DFT results

We ran r2SCAN on tetragonal Ru3CoSc4C8 [I-42m] and found that its average volume per atom is 11.2 A^3/atom.
When orthorhombic Li3PS2O2 [Fmm2] is calculated with MACE-MPA-0 (machine-learned potential) (remark: doubtful: it relaxed to a cell whose proportions differ from the given one's by over 8%), the average volume per atom is 14.4 A^3/atom.
When Ba4Pb2Bi5 [P2/m] is calculated with LDA, the average volume per atom is 36.6 A^3/atom.
When Ti6MoWFe4 [I4/mmm] is calculated with PBEsol, the average volume per atom is 13.4 A^3/atom.
Measurements on SnO2 (P42/mnm) find a volume of 11.92 Å³/atom (diffraction). When hexagonal tin dioxide (SnO2) [P6322] is calculated with r2SCAN-L, the average volume per atom is 23.8 A^3/atom.
When Sc8In2AlGa [Imm2] is calculated with r2SCAN, the average volume per atom is 22.0 A^3/atom.
When Ge8Se2TeS5 [Cm] is calculated with rVV10, the average volume per atom is 24.2 A^3/atom.
We ran r2SCAN on trigonal K2CsAt3 [P-3m1] and found that its average volume per atom is 52.7 A^3/atom.
When tetragonal V2ZrB2 [I4/mmm] is calculated with PBEsol, the average volume per atom is 11.4 A^3/atom.
When tetragonal HgP2 [P43212] is calculated with HSE06, the average volume per atom is 23.0 A^3/atom.
We ran MACE-MPA-0 (machine-learned potential) on cubic Ga4Cu4Ca3 [I-43m] and found that its average volume per atom is 19.6 A^3/atom.
When orthorhombic TiWNb2O8 [Cmmm] is calculated with r2SCAN, the average volume per atom is 11.3 A^3/atom.
When MgPtZn [F-43m] is calculated with HISS, the average volume per atom is 18.7 A^3/atom.
When PtB (P63/mmc) is measured, the volume is 9.91 Å³/atom (diffraction). We ran PET-MAD-S 1.6 (machine-learned potential) on PtB [I4/mmm] and found that its average volume per atom is 13.9 A^3/atom.
We ran PET-OMat-S (machine-learned potential) on orthorhombic Al4Ni2CoIr [Pmm2] and found that its average volume per atom is 12.5 A^3/atom.
When trigonal NbTa3Mg8O18 [P3] is calculated with HSE06, the average volume per atom is 10.7 A^3/atom.
We ran HSEsol on Rh4Pd [Immm] (remark: doubtful: a missing or small moment may come from starting with too little spin, or none) and found that its average volume per atom is 13.4 A^3/atom.
We ran HSE06 on triclinic PtNi3Rh6Ir4 [P1] and found that its average volume per atom is 13.2 A^3/atom.
When MgZnGeO4 [Cm] is calculated with r2SCAN, the average volume per atom is 11.9 A^3/atom.
We ran PBEsol on BaAu3Si [R3m] and found that its average volume per atom is 22.6 A^3/atom.
We ran r2SCAN on cubic terbium dodecaboride (TbB12) [Fm-3m] and found that its average volume per atom is 8.0 A^3/atom.
We ran r2SCAN on triclinic AgBaF5 [P-1] and found that its average volume per atom is 15.7 A^3/atom.
We ran r2SCAN+rVV10 on Nb2Ir2GaBi [I-42d] and found that its average volume per atom is 19.4 A^3/atom.
When orthorhombic Co3SrBaO5 [Imm2] is calculated with PBEsol, the average volume per atom is 12.6 A^3/atom.
When BaAgBiSe3 [P21/m] is calculated with HSE06, the average volume per atom is 29.2 A^3/atom.
When monoclinic Ga2Pt2CaBa [C2/m] is calculated with PBEsol, the average volume per atom is 22.8 A^3/atom.
We ran PBEsol on monoclinic MgCaLiSiN3 [C2/m] and found that its average volume per atom is 11.5 A^3/atom.
We ran r2SCAN on Ru8Si3Ge [Pm] and found that its average volume per atom is 13.2 A^3/atom.
When hexagonal MoSc6As2 [P-62m] is calculated with PBEsol, the average volume per atom is 20.0 A^3/atom.
When monoclinic PdBaSeS [P21/m] is calculated with WC, the average volume per atom is 26.3 A^3/atom.
When tetragonal ScErP2O8 [I-4m2] is calculated with MACE-MPA-0 (machine-learned potential), the average volume per atom is 11.5 A^3/atom.
We ran B3PW91 on ZnAlGaSe4 [Imma] and found that its average volume per atom is 21.7 A^3/atom.